DFT results

W₂STe₃ [No. 31], neutral tungsten monovacancy (V_W) (next to 3 S and 3 Te), 24-atom supercell
functional: DD-RSH-CAM
remark: doubtful
calculated largest gap near E_F: 0.436 eV
calculated HOMO-LUMO energy gap ΔE_HL: 0.436 eV

Al7SiP6As2 [P1], close pair
functional: DFT (LDA)
calculated largest gap near E_F: 1.195 eV
calculated HOMO-LUMO energy gap ΔE_HL: 0.000 eV

tetragonal lanthanum vanadate [No. 141], ruthenium substituting for vanadium (Ru_V), on 1 of 6 sublattice sites
functional: DD-r²SCANH
remark: doubtful
calculated largest gap near E_F: 2.850 eV
experimental value: undoped LaVO4 (monoclinic monazite, P21/c): band gap = 3.4 eV (powder, 300 K, diffuse reflectance)

SrO₂ (strontium peroxide) [No. 63], scandium substituting for strontium (Sc_Sr), on 1 of 16 sublattice sites
functional: hybrid DFT (HSE06)
remark: doubtful
calculated largest gap near E_F: 2.518 eV